Al₃NiPt (11-20) [P3m1], 8.3 Å film / MACE-MPA-0 (machine-learned potential) / surface energy: 1.40 J/m²
Co₄SiGe [Pmc2₁], point defect Fe_{Co} (next to 8 Co, 3 Ge and 2 Si), 12.5% Fe / LDA / near-Fermi-level density of states (DOS, window half-width ≈ 0.4 eV): 1.081 states/eV per atom / spin polarisation of the electronic states near the Fermi level: -10.65 % / net spin magnetization integrated over the cell: 2.403 Bohr magnetons / maximum atom-resolved spin moment: 0.972 Bohr magnetons
wurtzite InP [P63mc] / TASK / theoretical widest band gap in the vicinity of the Fermi level: 1.955 eV / theoretical gap between the highest occupied and lowest unoccupied levels: 1.955 eV; vs measured: InP (P63mc): band gap = 1.42 eV (nanostructure, 300 K, photoluminescence)
Zr₃HfC₂N₂ [Cmmm] / PET-MAD-S 1.6 (machine-learned potential) / G_VRH: 158.4 GPa / VRH Young's modulus: 378.2 GPa / highest Gamma-point phonon wavenumber of the calculated cell: 604.5 cm⁻¹ / enthalpy of mixing ΔH_mix from the Cmmm end members HfZr₃N₄ and HfZr₃C₄: -54.22 meV/atom
Al7InSb7As [Cm] / PET-OMAD-S (machine-learned potential) / polycrystalline longitudinal sound velocity: 4.458 km/s / shear sound speed (polycrystalline): 2.506 km/s / Debye temperature from elastic constants: 270.6 K
CdHg3S2Te2 [Cmm2] / Stillinger-Weber (force field) / G_VRH: 18.53 GPa / VRH Young's modulus: 49.52 GPa / highest Gamma-point phonon wavenumber of the calculated cell: 340.3 cm⁻¹ / Poisson's ratio (Voigt–Reuss–Hill average): 0.336 / polycrystalline longitudinal sound velocity: 3.190 km/s / shear sound speed (polycrystalline): 1.585 km/s
GaAl₅Sb₆ (010) [Cm], 19.8 Å film / r2SCAN / E_vac − E_CBM: 4.06 eV
Ta₅Sb₃As [Cm] / PBEsol / average distance between As and its 6 nearest neighbours: 2.680 Å / average distance between Sb and its 6 nearest neighbours: 2.849 Å
Ta₃WO₈ (010) [Cmmm], 7.1 Å film / PBE / surface energy: 1.12 J/m²
MoSi2-type PdTi₂ (110), 4.4 Å film / LDA / near-Fermi-level density of states (DOS, window half-width ≈ 0.2 eV): 1.760 states/eV per atom
WMo [Cmmm], (010) surface, 4.4 Å film / RPBE / near-Fermi-level density of states (DOS, window half-width ≈ 0.2 eV): 0.992 states/eV per atom
MoSeTe [P3m1], 2D form, 1 layer / PET-OMat-S (machine-learned potential) (remark: doubtful: it includes the strain energy of another functional's geometry) / ΔH_f: -0.46 eV per atom